Simulation summary

formula & space group & method & remark & result & lab value \\
\hline
Zr5CuIn3 & P6_3/mcm & r2SCAN & - & average volume per atom 21.4 Å^3/atom & - \\
KCaP & F-43m & r2SCAN+rVV10 & - & calculated density 2.00 g/cc; E_hull (compound itself excluded from the hull) 183 meV per atom; atomisation energy per atom 3.01 eV atom⁻¹ & - \\
NaSbO2(OH)2 & Pnc2 & r2SCAN+rVV10 & - & K0 89 GPa & - \\
La2YbSb4 & P-4m2 & r2SCAN & the magnetic order is undecided & net magnetization 0.04 μ_B/atom & - \\
V9Ir3Si4 & Pmm2 & r2SCAN & - & net magnetization 0.00 μ_B/atom & - \\
OsP & Pnma & r2SCAN+rVV10 & - & net magnetization 0.00 μ_B/atom & - \\
Bi2Cu2O5Br & P4/mmm & r2SCAN+rVV10 & - & average volume per atom 15.4 Å^3/atom & - \\
Ca3HgTl & I4mm & PBEsol & - & net magnetization 0.00 μ_B/atom & - \\
K3AlF6 & Fm-3m & an optimally tuned hybrid (PBE-based) & - & theoretical Eg,dir − Eg,fund (OT hybrid functional) 0.00 eV; optimally tuned αSR 47.2 %; quadratic spread of the Wannier function used to tune the functional 0.61 Å² & - \\
Ti2Te2S & P-3m1 & rev-vdW-DF2 & - & average volume per atom 21.7 Å^3/atom & - \\
YVO4 (yttrium orthovanadate) & I4_1/amd & r2SCAN & - & net magnetization 0.00 μ_B/atom & - \\
LuFeO3 & Cmcm & r2SCAN+U & - & maximum magnetic moment on an individual atom 3.94 μ_B; saturation magnetization 0.00 T; lowest energy among non-FM spin configurations, referenced to FM -59 meV per magnetic atom & LuFeO3 (P63cm): ordered moment 2.84 μB (for Fe, at 6 K, by neutron diffraction, on a bulk sol-gel sample); LuFeO3 (orthoferrite, Pnma): saturation magnetisation 0.0119 T (weak net moment of canted antiferromagnet) \\
YScSe3 & Fdd2 & r2SCAN+rVV10 & - & net magnetization 0.00 μ_B/atom & - \\
Si3B4O12 & Cm & r2SCAN & - & formation energy from the elements -2.73 eV atom⁻¹ & - \\
NiMnO3 & Pm-3m & r2SCAN & - & net magnetization 0.78 μ_B/atom & NiMnO3 (R-3): saturation moment per atom 0.088 μB (298 K, room temperature, not ground state) \\
Ba(SCN)2 (barium thiocyanate) & C2/c & HSE06 & - & theoretical energy band gap 5.12 eV & - \\
wolframite-type manganese molybdate & - & r2SCAN+U & - & calculated density 5.20 g/cc; E_hull (compound itself excluded from the hull) -69 meV per atom & MnMoO4 (C2/m): density 4.05 g/cm³ \\
La2TeI4 & P21/m & HSE06 & - & theoretical min. direct gap 2.17 eV & - \\
NaBaAs & Pnma & r2SCAN+rVV10 & - & first-step O2 uptake by mass 2.3 % & - \\
CsLiS & Cmce & r2SCAN+rVV10 & - & calculated density 3.40 g/cc; E_hull (compound itself excluded from the hull) 13 meV per atom; atomisation energy per atom 3.23 eV atom⁻¹ & - \\
K2CdSnTe4 & I-42m & HSE06 & - & theoretical energy band gap 1.46 eV & - \\
Ba3Hf2O7 & I4/mmm & r2SCAN & - & calculated density 7.70 g/cc; E_hull (compound itself excluded from the hull) -1 meV per atom; atomisation energy per atom 6.76 eV atom⁻¹ & - \\
TaCo3B2 & P6/mmm & PBE & - & K0 284 GPa & - \\
As3S6Br & P1 & r2SCAN+D4 & - & calculated density 2.93 g/cc; E_hull (compound itself excluded from the hull) 111 meV per atom & - \\